NiPdCoFe3 in Cm, (010) face, 5.4 Å thick film
functional: r2SCAN meta-GGA
density of states within about 0.2 eV of the Fermi level: 0.791 states/eV per atom
spin polarisation near the Fermi level: -68.48 %
largest spin moment on one atom: 3.197 μB

romarchite (SnO), neutral tin self-interstitial, supercell of 32 atoms, under tin-rich conditions
functional: DFT-LDA
remark: doubtful: it includes the strain energy of another functional's geometry
defect formation energy: 3.59 eV

HfSeTe, phosphorus dopant on a selenium site in a sheet, 1 out of 12
functional: BLYP
remark: doubtful
work function: 4.72 eV

TaNbAs2O10 in Pmc21
functional: DFT (PBE)
mean distance from Nb to its 6 nearest neighbours: 1.979 Å

ilmenite-type NbNaO3
functional: DFT (PBE)
energy of formation: -2.56 eV per atom
observed: NbNaO3 (rhombic, Pbcm): formation enthalpy -1325 kJ/mol (298 K)

NiCo in R-3m, (11-20) face, 7.3 Å thick film
functional: DFT-LDA
remark: doubtful: it includes the strain energy of another functional's geometry
surface energy: 3.30 J/m²

α-MoTe2, nanosheet, 2 ML
functional: rev-vdW-DF2
cleavage energy: 0.36 J/m²

Co2CeSi2 in I4/mmm, (100) face, 7.8 Å thick film
functional: r2SCAN+rVV10
surface energy: 2.17 J/m²

Li2PdH4 in I4/mmm
functional: DFT-LDA
bulk modulus: 37 GPa

β-Nb2N, neutral nitrogen vacancy (site 2 of 2), supercell of 27 atoms, under niobium-rich conditions
functional: r2SCAN meta-GGA
remark: doubtful: it includes the strain energy of another functional's geometry
defect formation energy: 0.79 eV

chalcopyrite ZnSiAs2
functional: DFT (PBE)
energy of formation: -0.19 eV per atom
observed: formation enthalpy -92.9 kJ/mol

rutile VO2 in P42/mnm, (001) face, 7.0 Å thick film
functional: DFT (PBE)
density of states within about 0.2 eV of the Fermi level: 0.450 states/eV per atom
spin polarisation near the Fermi level: 90.01 %
largest spin moment on one atom: 0.688 μB

SiGeO4 in C2221
functional: DFT (PBEsol)
mean electron mass: 0.52 electron masses

ordered Mg0.5Zn0.5O in P-4m2, fluorine dopant on an oxygen site, 1 out of 16
functional: r2SCAN meta-GGA
calculated widest gap near the Fermi level: 2.219 eV
calculated gap between filled and empty levels: 0.000 eV
observed: Mg0.5Zn0.5O (alloy, P63mc): band gap 4.5 eV (film)

Cu3Ni2 in C2/m
functional: MEAM (force field)
volume: 11.4 Å³ per atom

ordered Mg0.375Zn0.5Cd0.125S in Pm
functional: DFT-LDA
volume: 20.5 Å³ per atom

GeSe2 in I-42d, (110) face, 6.4 Å thick film
functional: HSE06@PBE
electron affinity: 4.17 eV

WTi7C4 in R3m, neutral carbon self-interstitial, 24-atom supercell
functional: r2SCAN meta-GGA
largest shift of a host atom: 0.058 Å

SnCdPAs in R3m, (11-20) face, 4.2 Å thick film
functional: DFT (PBE)
remark: doubtful: it includes the strain energy of another functional's geometry
surface energy: 0.29 J/m²

TaSi4C5 in R3m, neutral antisite silicon on the carbon sublattice (site 5 of 5), 40-site supercell, all Δμ = 0 relative to the elemental phases
functional: r2SCAN meta-GGA
defect formation energy: 3.87 eV

Ti3LiS6 in P-3m1, chlorine dopant on a sulfur site (site 2 of 3), 1 out of 18
functional: MACE-MPA-0 (machine-learned potential)
remark: doubtful: it includes the strain energy of another functional's geometry
substitution energy: -0.95 eV

ordered Sn0.5Si3.5GeC3 in Pm
functional: r2SCAN+rVV10
remark: doubtful: it includes the strain energy of another functional's geometry
energy of formation: 0.15 eV per atom

YCuAs2 in P4/nmm, Sn substituting for As (4-fold site), 1 in 16
functional: DFT (PBE)
density of states within about 0.4 eV of the Fermi level: 0.285 states/eV per atom

Sn2Si3CGe4 in Cm, (010) face, 3.9 Å thick film
functional: r2SCAN+D3(BJ)
electron affinity: 4.32 eV

InGaNSb in R3m, (11-20) surface, 3.9 Å film
functional: DFT-LDA
ionization potential: 5.26 eV

In2GaAl3As6 in C2/m, neutral Al vacancy (site 2 of 2), 36-atom cell, from the pure elements
functional: PET-OMat-S (machine-learned potential)
defect formation energy: 1.01 eV

K3RbPd6Te8 in C2
functional: DFT (PBE)
hole mass (harmonic mean over directions): 0.706 m_e
energy of mixing from Rb2Pd3Te4 and K2Pd3Te4 in the Fddd structure: 0.642 meV/atom

PbLi4Se2I2 in P4/mmm, sulfur dopant on an iodine site (8-fold site), 1 out of 8
functional: DFT (PBE)
lattice constant a: 4.687 Å
lattice constant c: 11.11 Å
mean distance from the doped site to its 8 nearest neighbours: 2.591 Å
change in volume per atom: -4.132 %

NiRuSi4 in P4/mmm
functional: DFT (PBE)
elastic constant C33: 204.6 GPa
elastic constant C44: 70.89 GPa
Poisson's ratio (Hill average): 0.370
longitudinal speed of sound in a polycrystal: 6.391 km/s
transverse speed of sound in a polycrystal: 2.902 km/s
elastic Debye temperature: 401.7 K

AlGa2NP2 in Imm2, (100) face, 7.2 Å thick film
functional: r2SCAN meta-GGA
ionization potential: 5.28 eV

SnCuO2 in P4mm, nanosheet, 1-layer slab
functional: PBE+D3
remark: doubtful: the k-mesh, or the interpolation on it, may be too coarse
work function: 5.15 eV

In2Sn2Au in C222, arsenic dopant on an indium site (site 2 of 2), dopant: As, 8.33%
functional: DFT-LDA
density of states within about 0.4 eV of the Fermi level: 0.419 states/eV per atom